Simulation summary

Task: estimate the DFT-r2SCAN result for VS in Pnma.
Answer: atomic volume 13.5 Å3/atom
Measurements on VS (Pnma) find a volume of 14.11 Å³/atom (diffraction).